Computed values

HISS predicts that BaGa2Te4 (space group Cccm) has a cell volume per atom of 35.6 A^3/atom.
HSE06 gives Co$_2$Fe (space group C2/c) (remark: doubtful) a cell volume per atom of 12.1 A^3/atom.
PBEsol predicts that Ba2CuZnO4 (space group P4/mmm) has a cell volume per atom of 17.0 A^3/atom.
Experimentally, unstrained Mg2SiO4 (Pnma) has a volume of 10.34 Å³/atom (diffraction). r2SCAN gives Mg$_2$SiO$_4$ (magnesium orthosilicate) (space group P$\bar{3}$m1) (biaxial ε$_∥$ = +0.5%, (0001) plane) a cell volume per atom of 10.5 A^3/atom.
PBEsol predicts that HgTe$_2$Zr (space group R$\bar{3}$m) has a cell volume per atom of 28.3 A^3/atom.
PBEsol gives AlGa$_4$In$_2$P$_7$ (space group Imm2) ([100] axis strained uniaxially by -1%) a cell volume per atom of 21.5 A^3/atom.
Experimentally, unstrained Ag2PbO2 (C2/c) has a volume of 17.30 Å³/atom (diffraction). PBEsol predicts that Ag2PbO2 (space group C2/c) (-2.4% biaxial strain in the (010) plane) has a cell volume per atom of 16.8 A^3/atom.
WC predicts that CdKRbTe$_2$ (space group I$\bar{4}$m2) has a cell volume per atom of 37.8 A^3/atom.
SevenNet-l3i5 (machine-learned potential) predicts that GaAlB3N5 (space group R3m) (+0.75% biaxial strain in the (0001) plane) has a cell volume per atom of 8.0 A^3/atom.
vdW-DF2 gives TaPd2Ni (space group P4/mmm) a cell volume per atom of 15.9 A^3/atom.
PET-MAD-S 1.6+D3(BJ) (machine-learned potential) gives KS$_2$Sb (space group C2/c) ([010] axis strained uniaxially by -1.5%) a cell volume per atom of 28.3 A^3/atom.
PET-OMat-S (machine-learned potential) gives CoNiPdPt (space group Imma) a cell volume per atom of 13.3 A^3/atom.